First-principles data

When NaPO₃ (sodium metaphosphate) [C2/c] is calculated with DFT-r2SCAN, the volume is 13 Å³/atom. In the lab, NaPO3 (P21/c) shows a volume of 13.00 Å³/atom (diffraction).
When Sm₃Ni₃Sb₄ [I4̄3d] is calculated with DFT-r2SCAN, the volume is 22 Å³/atom.
When Sc₂NiAs [Pmmn] is calculated with DFT-r2SCAN, the volume is 19 Å³/atom.
When Ba₂BiScO₆ [Fm3̄m] is calculated with DFT-r2SCAN, the volume is 15 Å³/atom.